Computed values

Calculations on monoclinic Ni5Co2Ru2 [C2/m] with MACE-MPA-0 (machine-learned potential) (remark: without LO-TO splitting) yield a maximum zone-center phonon frequency (no LO-TO splitting) of 230 1/cm.
Calculations on tetragonal ordered Cd0.8Hg0.2Se0.2Te0.8 [I4mm] (fixed Pb4HgSeTe4 cell) with LDA (remark: doubtful: a control may not isolate what it is meant to, or may not be quite as described) yield a N(E) within ~0.2 eV of EF of 0.567 states/eV per atom.
With LAK, we obtain for tetragonal Rh3Mn2Mg [P4/mmm] a net magnetization of 1.40 μB per atom.
With PBEsol, we obtain for monoclinic MnTiO4 [P21/c] (+2% equibiaxial strain in (001), other strain components zero) (remark: doubtful) an electron effective mass m* of 0.60 m_0.
With r²SCAN, we obtain for Sc2CrPd9 [P4/mmm] a N(E) within ~0.4 eV of EF of 0.801 states/eV per atom, a spin polarization near the Fermi level of 23.72 % and a highest spin moment of any atom of 3.466 μ_B.
With r²SCAN, we obtain for tetragonal Cd4CuPd5 [P4/mmm] ([110] axis strained uniaxially by +4.5%) a volume per atom of 16.5 Å³/atom.
With PBEsol, we obtain for orthorhombic Ni6CoFe5 [Cmmm] a volume per atom of 10.7 Å³/atom.
With SevenNet-l3i5 (machine-learned potential), we obtain for rhombohedral ordered Cd0.6Zn0.4Te [R3m] a compression modulus of 37 GPa.
Calculations on VHfCN [R3m] (+1.5% uniaxial strain along [1-100]) with PBEsol yield a N(E) within ~0.2 eV of EF of 0.453 states/eV per atom, a ⟨vF⟩ of 4.008 10⁵ m/s, an E_strain of 3.143 meV/atom and a σ_uniaxial (tensile > 0) of 6.594 GPa.
Calculations on rhombohedral Ag3RhSr4 [R-3m] with LDA (remark: doubtful: it includes the strain energy of another functional's geometry) yield a ΔEf of -0.18 eV atom⁻¹.
Calculations on Sr2NiReO6 [Fm-3m] with PET-OMat-S (machine-learned potential) yield a VRH shear modulus G of 58.80 GPa, an isotropic Young's modulus in the Voigt–Reuss–Hill (VRH) scheme of 154.4 GPa, a single-crystal elastic constant C11 of 204.7 GPa, a single-crystal elastic constant C12 of 103.7 GPa, a single-crystal elastic constant C44 of 65.09 GPa and a Hill-averaged Poisson ratio of 0.313.
Calculations on rhombohedral InYSe3 [R3m] with r2SCAN+rVV10 yield a directionally averaged hole effective mass (harmonic mean) of 0.550 m_0.
Calculations on tetragonal BeMgGe2P4 [I-4] (fixed MgBeSi2P4 cell) with r²SCAN yield a VRH shear modulus G of 48.32 GPa, an isotropic Young's modulus in the Voigt–Reuss–Hill (VRH) scheme of 124.6 GPa, a single-crystal elastic constant C11 of 142.6 GPa, a single-crystal elastic constant C12 of 71.86 GPa and a single-crystal elastic constant C13 of 78.64 GPa.
Calculations on T′-type Ni2La3O6 ((001) plane strained biaxially by +2.4%) with GAM yield a N(E) within ~0.4 eV of EF of 0.751 states/eV per atom.
Calculations on CClF3 [Cmc21] with DD-r2SCANH yield a calculated Eg^dir of 12.35 eV.
Calculations on orthorhombic Cr3C2 [Cmcm] ((001) plane strained biaxially by +3%) with r²SCAN yield a lattice parameter a of 2.896 Å, a length of lattice vector b of 9.446 Å, a cell parameter along the c axis of 6.688 Å, a ρ of 6.535 g/cm^3, a mean nearest-neighbour (NN) spacing of 1.974 Å and a minimum first-shell distance around Cr of 1.934 Å. Measurements on unstrained Cr3C2 (orthorhombic, Pnma) find a density of 6.68 g/cm³ (theoretical density).
Calculations on lonsdaleite Si with Stillinger-Weber (force field) yield a volume per atom of 20.0 Å³/atom. Experimentally, Si (Fd-3m) has a volume of 20.02 Å³/atom (300 K, diffraction).
Calculations on Mo3V2 [P4/mmm] with BEEF-vdW (remark: doubtful: it includes the strain energy of another functional's geometry) yield a ΔEf of -0.09 eV atom⁻¹.
Calculations on InGaAl2P2SbAs [Cm] (-3% biaxial strain in the (010) plane) with r²SCAN yield a volume per atom of 23.4 Å³/atom.
With r2SCAN+D3(BJ), we obtain for trigonal ZrP2O6Cl2 [P-3m1] (remark: doubtful) an electron effective mass m* of 1.33 m_0.
Calculations on LiIrSn2O6 [R3] with MACE-MPA-0 (machine-learned potential) yield a lowest Γ-point phonon frequency excluding acoustic modes (imaginary reported as negative) of 116.8 1/cm.
Calculations on monoclinic Co2Cu13 [C2/m] with PBEsol yield a N(E) within ~0.4 eV of EF of 0.729 states/eV per atom, a spin polarization near the Fermi level of -52.65 % and a highest spin moment of any atom of 1.169 μ_B.
With r²SCAN, we obtain for hexagonal Zr2SiC [P63/mmc] a volume per atom of 16.2 Å³/atom.
Calculations on trigonal CsGeO6Br [P312] (fixed CsGeO6I cell) with HSE06 yield a calculated Eg^dir of 3.311 eV.
Calculations on orthorhombic PtHfGe [Pnma] (fixed WPtGe cell) with r2SCAN+SOC yield a N(E) within ~0.4 eV of EF of 0.285 states/eV per atom.
With PBEsol+U, we obtain for monoclinic CoB2O4 [C2/c] (spiral magnetic structure, 90° turn angle) a net magnetization of 0.00 μB per atom.
Calculations on CaO2 [I41/amd] with r²SCAN yield an energy per atom referenced to the I4/mmm structure of 757.9 meV/atom.
With r2SCAN-L, we obtain for hexagonal HgAgCa2As2 [P-6m2] (remark: doubtful: it includes the strain energy of another functional's geometry) a ΔEf of -0.62 eV atom⁻¹.
Calculations on orthorhombic InBiPb2S5 [Cmc21] with PBEsol yield a volume per atom of 23.9 Å³/atom.
Calculations on orthorhombic RuZrSi [Pnma] ([001] axis strained uniaxially by -1.2%) with r²SCAN yield a lattice parameter a of 6.538 Å, a length of lattice vector b of 4.117 Å, a cell parameter along the c axis of 7.174 Å, a ρ of 7.580 g/cm^3, a mean nearest-neighbour (NN) spacing of 2.566 Å and a minimum first-shell distance around Ru of 2.432 Å.
With vdW-DF-C09, we obtain for TiMo3SSe7 [Pm] a N(E) within ~0.4 eV of EF of 0.382 states/eV per atom.
Calculations on trigonal In2PdNi2 [P3m1] with HSE06 yield a volume per atom of 16.5 Å³/atom.